With PBEsol+DMFT at 600 K with a fixed double counting, paramagnetic, we obtain for C2 Nb2 Zr1 (space group #71) a paramagnet's gap by DMFT of 0.0 eV, a mass enhancement by DMFT of 1.06, an electronic heat capacity coefficient γ by DMFT, per formula unit of 3.8 mJ/(mol K²), an instantaneous local moment by DMFT of 1.674 μB and a lasting local moment by DMFT of 0.03 μB.

With PBEsol+DMFT at 600 K with a fixed double counting, paramagnetic, we obtain for Er2Os3Ir (space group P63/mmc) (remark: 4f levels left out; 4f moments left out) a paramagnet's gap by DMFT of 0.0 eV, a mass enhancement by DMFT of 1.11, an electronic heat capacity coefficient γ by DMFT, per formula unit of 13.6 mJ/(mol K²), an instantaneous local moment by DMFT of 1.581 μB and a lasting local moment by DMFT of 0.12 μB.

With PBEsol+DMFT at 600 K with a fixed double counting, paramagnetic, we obtain for Magnéli phase tetravanadium heptoxide (double counting: fixed, bands: pbesol, kelvin: 600) a paramagnet's gap by DMFT of 0.0 eV, a paramagnet's largest lasting local moment along one axis by DMFT of 1.69 μB and a largest instantaneous local moment along one axis by DMFT of 2.06 μB. Measurements on V4O7 (P-1) find a band gap of 0.15 eV.

Calculations on L21 Co2TiAl with PBEsol+DMFT at 600 K with a fixed double counting, paramagnetic yield a paramagnet's gap by DMFT of 0.0 eV, a mass enhancement by DMFT of 1.71, an electronic heat capacity coefficient γ by DMFT, per formula unit of 19.6 mJ/(mol K²), a largest instantaneous local moment along one axis by DMFT of 1.58 μB and a lasting local moment by DMFT of 0.37 μB.

Calculations on Al2 C2 Ta1 Ti3 (space group #156) with PBEsol+DMFT at 600 K with a fixed double counting, paramagnetic yield a paramagnet's gap by DMFT of 0.0 eV, a mass enhancement by DMFT of 1.10, an electronic heat capacity coefficient γ by DMFT, per formula unit of 6.6 mJ/(mol K²), a largest instantaneous local moment along one axis by DMFT of 1.56 μB and a paramagnet's largest lasting local moment along one axis by DMFT of 0.08 μB.

Calculations on HoMgNi2As2 (space group P-3m1) (double counting: fixed, bands: r2scan, kelvin: 600) with r²SCAN+DMFT at 600 K with a fixed double counting, paramagnetic (remark: 4f levels left out; 4f moments left out) yield a paramagnet's gap by DMFT of 0.0 eV, a mass enhancement by DMFT of 1.30, an electronic heat capacity coefficient γ by DMFT, per formula unit of 8.8 mJ/(mol K²), a paramagnet's largest lasting local moment along one axis by DMFT of 0.10 μB and a largest instantaneous local moment along one axis by DMFT of 0.92 μB.

With PBEsol+DMFT at 600 K with a fixed double counting, paramagnetic, we obtain for D023 MnPd3 a paramagnet's gap by DMFT of 0.0 eV, a largest instantaneous local moment along one axis by DMFT of 4.20 μB and a lasting local moment by DMFT of 4.12 μB.

With PBEsol+DMFT at 600 K with a fixed double counting, paramagnetic, we obtain for Co1 Ga1 Mn1 (space group #156) (double counting: fixed, bands: pbesol, kelvin: 600) a paramagnet's gap by DMFT of 0.0 eV, a paramagnet's largest lasting local moment along one axis by DMFT of 3.22 μB and a largest instantaneous local moment along one axis by DMFT of 3.45 μB.

Calculations on O1 Ti6 (space group #163) with r²SCAN+DMFT at 600 K with a fixed double counting, paramagnetic yield a paramagnet's gap by DMFT of 0.0 eV, a mass enhancement by DMFT of 1.18, an electronic heat capacity coefficient γ by DMFT, per formula unit of 10.0 mJ/(mol K²), an instantaneous local moment by DMFT of 1.611 μB and a lasting local moment by DMFT of 0.08 μB.

With PBEsol+DMFT at 600 K, paramagnetic, we obtain for Ba1 O4 Ru1 (space group #88) (double counting: following, bands: pbesol, kelvin: 600) a paramagnet's gap by DMFT of 0.5 eV, a lasting local moment by DMFT of 1.28 μB and an instantaneous local moment by DMFT of 1.961 μB.

Calculations on Ge2 Os2 Th1 (space group #139) with r²SCAN+DMFT at 600 K with a fixed double counting, paramagnetic yield a paramagnet's gap by DMFT of 0.0 eV, a mass enhancement by DMFT of 1.04, an electronic heat capacity coefficient γ by DMFT, per formula unit of 5.1 mJ/(mol K²), a largest instantaneous local moment along one axis by DMFT of 1.49 μB and a paramagnet's largest lasting local moment along one axis by DMFT of 0.05 μB.

With PBEsol+DMFT at 600 K with a fixed double counting, paramagnetic, we obtain for Ga5 Ni3 Zr2 (space group #36) a paramagnet's gap by DMFT of 0.0 eV, a mass enhancement by DMFT of 1.08, an electronic heat capacity coefficient γ by DMFT, per formula unit of 9.0 mJ/(mol K²), a largest instantaneous local moment along one axis by DMFT of 1.02 μB and a paramagnet's largest lasting local moment along one axis by DMFT of 0.03 μB.

With PBEsol+DMFT at 600 K with a fixed double counting, paramagnetic, we obtain for D03-ordered triiron aluminide a paramagnet's gap by DMFT of 0.0 eV, a largest instantaneous local moment along one axis by DMFT of 2.60 μB and a paramagnet's largest lasting local moment along one axis by DMFT of 2.29 μB. Measurements on it find a band gap of 0 eV (metallic, no gap).

Calculations on Fe5 Ni3 (space group #65) with r²SCAN+DMFT at 600 K with a fixed double counting, paramagnetic yield a paramagnet's gap by DMFT of 0.0 eV, a largest instantaneous local moment along one axis by DMFT of 2.51 μB and a paramagnet's largest lasting local moment along one axis by DMFT of 2.12 μB.

With PBEsol+DMFT at 600 K with a fixed double counting, paramagnetic, we obtain for Fe9O10 (space group P-1) (double counting: fixed, bands: pbesol, kelvin: 600) a paramagnet's gap by DMFT of 0.0 eV, a paramagnet's largest lasting local moment along one axis by DMFT of 4.12 μB and a largest instantaneous local moment along one axis by DMFT of 4.17 μB.

With r²SCAN+DMFT at 600 K with a fixed double counting, paramagnetic, we obtain for FeInSn (space group Fddd) a paramagnet's gap by DMFT of 0.0 eV, a largest instantaneous local moment along one axis by DMFT of 2.17 μB and a paramagnet's largest lasting local moment along one axis by DMFT of 1.49 μB.

Calculations on Mg1 Ni1 Ti1 (space group #129) with r²SCAN+DMFT at 600 K with a fixed double counting, paramagnetic yield a paramagnet's gap by DMFT of 0.0 eV, a mass enhancement by DMFT of 1.20, an electronic heat capacity coefficient γ by DMFT, per formula unit of 6.8 mJ/(mol K²), a largest instantaneous local moment along one axis by DMFT of 1.63 μB and a paramagnet's largest lasting local moment along one axis by DMFT of 0.10 μB.

With PBEsol+DMFT at 600 K with a fixed double counting, paramagnetic, we obtain for C3 Nb1 Zr2 (space group #71) a paramagnet's gap by DMFT of 0.0 eV, a mass enhancement by DMFT of 1.03, an electronic heat capacity coefficient γ by DMFT, per formula unit of 4.0 mJ/(mol K²), a largest instantaneous local moment along one axis by DMFT of 1.65 μB and a paramagnet's largest lasting local moment along one axis by DMFT of 0.03 μB.

With r²SCAN+DMFT at 600 K with a fixed double counting, paramagnetic, we obtain for In1 Te8 V4 (space group #12) (double counting: fixed, bands: r2scan, kelvin: 600) a paramagnet's gap by DMFT of 0.0 eV, a lasting local moment by DMFT of 1.91 μB and an instantaneous local moment by DMFT of 2.469 μB.

Calculations on Pd3B (space group Pnma) (u: 8.5, j: 0.93, double counting: fixed, bands: r2scan, kelvin: 600) with r²SCAN+DMFT at 600 K with U = 8.5 eV, J = 0.93 eV and a fixed double counting, paramagnetic yield a paramagnet's gap by DMFT of 0.0 eV and a mass enhancement by DMFT of 1.05. When Pd3B (Pnma) is measured, the band gap is 0 eV (metallic, no gap).

Calculations on Co1 Nb4 Si1 (space group #124) with PBEsol+DMFT at 600 K with a fixed double counting, paramagnetic yield a paramagnet's gap by DMFT of 0.0 eV, a mass enhancement by DMFT of 1.13, an electronic heat capacity coefficient γ by DMFT, per formula unit of 15.0 mJ/(mol K²), a largest instantaneous local moment along one axis by DMFT of 1.74 μB and a paramagnet's largest lasting local moment along one axis by DMFT of 0.10 μB. Experiment gives Co1 Nb4 Si1 (P4/mcc) a band gap of 0 eV (a metal, no gap).

Calculations on Ba2YCu4O8 (space group Cmmm) with r²SCAN+DMFT at 600 K with a fixed double counting, paramagnetic yield a paramagnet's gap by DMFT of 0.0 eV and an instantaneous local moment by DMFT of 0.838 μB.

Calculations on L12 Co3Pt (double counting: fixed, bands: r2scan, kelvin: 600) with r²SCAN+DMFT at 600 K with a fixed double counting, paramagnetic yield a paramagnet's gap by DMFT of 0.0 eV.

Calculations on Cr2C (space group Pbcn) with PBEsol+DMFT at 600 K with a fixed double counting, paramagnetic yield a paramagnet's gap by DMFT of 0.0 eV, a mass enhancement by DMFT of 1.53, an electronic heat capacity coefficient γ by DMFT, per formula unit of 13.0 mJ/(mol K²), a largest instantaneous local moment along one axis by DMFT of 2.05 μB and a paramagnet's largest lasting local moment along one axis by DMFT of 0.48 μB.